First-principles data

We ran r2SCAN0 on Ba2MgSi2O7 (P-42_1m) and found that its calculated widest gap near the Fermi level is 7.301 eV and its calculated gap between filled and empty levels is 7.301 eV. In the lab, Ba2MgSi2O7 (phase not stated) shows a band gap of 7.44 eV (approximate, host of Eu-doped phosphor, photoluminescence excitation).
We ran MACE-MPA-0 (machine-learned potential) on SrCa2PdAl3Ge2 (Amm2) and found that its shear modulus (Hill average) is 34.20 GPa, its Young's modulus (Hill average) is 85.12 GPa, its highest zone-centre vibration of the computed cell is 264.2 cm⁻¹, its energy of mixing from Ca3PdAl3Ge2 and Sr3PdAl3Ge2 in the P-62m structure is 5.292 meV/atom, its Poisson's ratio (Hill average) is 0.244 and its longitudinal speed of sound in a polycrystal is 4.881 km/s.
We ran r2SCAN+D3(BJ)-ATM on P at the S position (P_S) in Cs2CdS2 (Ibam) (1 in every 12 substituted) and found that its net spin moment of the cell is 1 μB and its largest spin moment on one atom is 0.549 μB.
When the (001) surface of BaAuGa2 (Cmcm) (3.6 Å slab) is calculated with r2SCAN meta-GGA, the mean distance to the nearest neighbour is 2.790 Å, the distance between the film's outermost nuclei is 2.542 Å and the shortest distance between two atoms is 2.542 Å.
When Sc at the Ta position (Sc_Ta) in Ta3Ni (Pm-3n) (1 in every 24 substituted) is calculated with rVV10 (remark: doubtful: it includes the strain energy of another functional's geometry), the substitution energy is 0.02 eV.
We ran PET-MAD-S 1.6 (machine-learned potential) on RbTl2F7 (Cmmm) and found that its bulk modulus is 59 GPa.
We ran PET-MAD-S 1.6 (machine-learned potential) on Mg2Sn5 (P4/mbm) and found that its volume is 25.1 Å³/atom.
We ran MACE-MPA-0 (machine-learned potential) on ZnCdSnGeAs4 (P1) and found that its volume is 26.4 Å³/atom.
We ran DFT (PBEsol) on the (0001) surface of Ag3InGa3 (P63/mmc) (11.9 Å film) and found that its surface energy is 0.60 J/m2.
When FeCo2SiGe (Pmma) is calculated with AM05+SOC, the calculated band gap is 0.00 eV.
We ran MACE-MPA-0+D3(BJ) (machine-learned potential) on RbBS3 (P2_1/c) and found that its volume is 22.7 Å³/atom. When it is measured, the volume is 23.33 Å³/atom (diffraction).
When Ta3Ru4Cu (Pmmm) is calculated with r2SCAN+D3(BJ)-ATM, the density of states within about 0.4 eV of the Fermi level is 0.385 states/eV per atom.